DFT-PBEsol predicts that I1 Nb3 Se12 [P4/mnc] has a formation energy of -0.60 eV/atom.
Experiment gives CaSi2O5 (P-1) a formation enthalpy of -2483 kJ/mol, or -3.217 eV per atom (by high-temperature oxide melt calorimetry). DFT-r2SCAN predicts that triclinic CaSi2O5 has a formation energy of -3.12 eV/atom.